DFT results

Experimentally, C13H10N4O5 (C2) at ambient pressure has a volume of 9.89 Å³/atom (120 K, diffraction). We ran r2SCAN+D3(BJ)-ATM on monoclinic C13H10N4O5 (space group C2, no. 5) (P = 0.5 GPa) and found that its V/N is 9 Å³/atom. When tetragonal Ag1 Al1 In2 La1 (space group I-4m2, no. 119) is calculated with r²SCAN, the V/N is 24 Å³/atom. We ran HSE06 on monoclinic O8 Sb2 Sn1 Sr1 (space group C2/m, no. 12) and found that its V/N is 16 Å³/atom. When monoclinic I1 O1 Sc1 (space group C2/m, no. 12) ((100) plane strained biaxially by -1%) is calculated with r2SCAN+D3(BJ), the V/N is 22 Å³/atom. We ran r²SCAN on cubic Bi1 N2 P1 Sr6 (space group Fm-3m, no. 225) and found that its V/N is 27 Å³/atom. We ran PBEsol on rhombohedral Ca1 F6 Ti1 (space group R-3m, no. 166) and found that its V/N is 12 Å³/atom. When unstrained La1 O1 S1 (Cmce) is measured, the volume is 19.43 Å³/atom (diffraction). When orthorhombic La1 O1 S1 (space group Cmce, no. 64) ((010) plane strained biaxially by -1.2%) is calculated with r²SCAN, the V/N is 19 Å³/atom. When trigonal Pb6 S1 Se4 Te1 (space group P3m1, no. 156) ((0001) plane strained biaxially by +1.2%) is calculated with HSE06, the V/N is 30 Å³/atom. We ran SCAN on RbBrF2 (space group R-3m) and found that its V/N is 26 Å³/atom. When tetragonal As1 Ba1 Cd1 F1 (space group P4/nmm, no. 129) (-0.75% axial strain in the [001] direction) is calculated with PET-MAD-S 1.6 (machine-learned potential), the V/N is 23 Å³/atom. We ran r2SCAN+rVV10 on Ta3WSe8 (space group R-3m) and found that its V/N is 22 Å³/atom. As measured, unstrained Fe1 La1 O3 (Pnma) has a volume of 12.14 Å³/atom (275 K, diffraction). When orthorhombic Fe1 La1 O3 (space group Imma, no. 74) ((001) plane strained biaxially by +1.6%) is calculated with HSE06, the V/N is 12 Å³/atom. We ran LDA on BiVCl6 (space group R-3) and found that its V/N is 22 Å³/atom. We ran WC on tetragonal Al1 Fe1 Ga1 (space group I4mm, no. 107) (P = 4 GPa) and found that its V/N is 12 Å³/atom. In experiments on unstrained Ag2 O6 P1 V1 (C2/m), the volume is 12.33 Å³/atom (diffraction). We ran PBEsol on monoclinic Ag2 O6 P1 V1 (space group C2/m, no. 12) ((100) plane strained biaxially by +1%) and found that its V/N is 12 Å³/atom. We ran MACE-MPA-0 (machine-learned potential) on orthorhombic S3 Sb1 Sc4 (space group Pmm2, no. 25) and found that its V/N is 20 Å³/atom.